First-principles data

| crystal | symmetry | case | method | remark | result | measured |
|---|---|---|---|---|---|---|
| ordered Hf₀.₅Zr₀.₅SeTe | P2/m | - | BEEF-vdW | - | atomic volume 30 A^3/atom | - |
| ordered Sc₀.₅Ga₀.₂₅Al₀.₂₅N | P4/mmm | at a pressure of 4.5 GPa | BEEF-vdW | - | atomic volume 10 A^3/atom | - |
| SiO₂ | I4̄2d | uniaxial strain ε = +3% along [110] | SCAN+rVV10 | - | atomic volume 15 A^3/atom | unstrained SiO2 (P3221): volume 12.58 Å³/atom (298 K, diffraction) |
| Rb2Li2CaZnSe4 | C222 | - | PET-OMat-S+D3(BJ) (machine-learned potential) | - | atomic volume 27 A^3/atom | - |
| Rb2TaSBr5 | I4mm | - | PBEsol | - | bulk modulus 13 GPa | - |
| CsCl-type CsI | Pm-3m | at 1 GPa | PET-OMAD-S (machine-learned potential) | - | bulk modulus 17 GPa | CsI (Pm-3m) at ambient pressure: bulk modulus 12.5 GPa (isothermal, piston-cylinder compression) |
| Tl2SnTe | I-42d | - | GAM | - | atomic volume 45 A^3/atom | - |
| LaPdInGa₂ | I4̄m2 | - | SevenNet-l3i5 (machine-learned potential) | - | atomic volume 21 A^3/atom | - |
| LaYRu₂Si₂ | P4mm | - | PET-OMat-S (machine-learned potential) | - | atomic volume 21 A^3/atom | - |
| ordered Cd₀.₇₅Hg₀.₂₅SbAs₀.₅P₀.₅ | Cm | - | HSE06 | - | atomic volume 25 A^3/atom | - |
| SrAg₂Au | R3m | - | PBEsol | - | Debye characteristic temperature from elastic data 181.4 K | - |
| Hf2GaPb3 | P-4m2 | at 3 GPa | rSCAN | - | density of states N(E) averaged over approximately EF ± 0.2 eV 0.583 states/eV per atom | - |
| SrSn2Te3 | P-3m1 | - | PBEsol | - | elastic stiffness coefficient c13 33.75 GPa; elastic stiffness coefficient c33 64.84 GPa; elastic stiffness coefficient c44 40.98 GPa; VRH Poisson's ratio 0.254; longitudinal wave speed cL in a polycrystal 3.588 km s⁻¹; transverse acoustic velocity vT in polycrystalline form 2.061 km s⁻¹ | - |
| Pb₂CdSnTe₄ | P4mm | (110) in-plane biaxial strain of -0.8% | r2SCAN+SOC | - | density of states N(E) averaged over approximately EF ± 0.2 eV 0.087 states/eV per atom; E_strained − E_unstrained 1.504 meV/atom; mean in-plane stress (negative in compression) -0.940 GPa | - |
| scheelite-type YVO₄ | - | uniaxial strain ε = +2% along [001] | PET-OMat-S (machine-learned potential) | - | atomic volume 12 A^3/atom | unstrained YVO4 (I41/amd): volume 13.28 Å³/atom (diffraction) |
| Ca₃AlGa₂Si₂NbO₁₄ | C2 | - | r2SCAN | - | frequency of the lowest Γ-point optical mode (negative values denote imaginary frequencies) 58.13 cm-1; average high-frequency dielectric constant 3.288; directionally averaged long-wavelength refractive index 1.813 | - |
| Nb₁₀CoRh | C2/m | (100) in-plane biaxial strain of -1.5% | PET-OMat-S (machine-learned potential) | - | atomic volume 17 A^3/atom | - |
| NbCoNiAl | F4̄3m | uniaxially strained by +2% along [111], zero transverse strain | SevenNet-l3i5 (machine-learned potential) | - | E_strained − E_unstrained 1.115 meV/atom; axial stress under uniaxial loading (tensile positive) 2.906 GPa | - |
| TaNi6Sn | P4/mmm | - | rVV10 | - | ΔHf -0.3 eV atom⁻¹ | - |
| ZrTa2VSi2 | Cm | - | MACE-MPA-0 (machine-learned potential) | without LO-TO splitting | highest phonon wavenumber at q = 0 (without LO–TO splitting) 329 cm-1 | - |
| Ge3Sn6C | R3m | at 1.5 GPa | LDA | - | atomic volume 25 A^3/atom | - |
| Hf2Zr2O | P-3m1 | - | TPSS | - | atomic volume 19 A^3/atom | - |
| MnSF | P3m1 | - | HSE06 | not the ground state | calculated bandgap energy 0.0 eV | - |
| PbHfO₃ | P2₁/m | - | HSE06 | - | calculated bandgap energy 3.3 eV | PbHfO3 (perovskite, Pbam): band gap 3.4 eV (optical measurement) |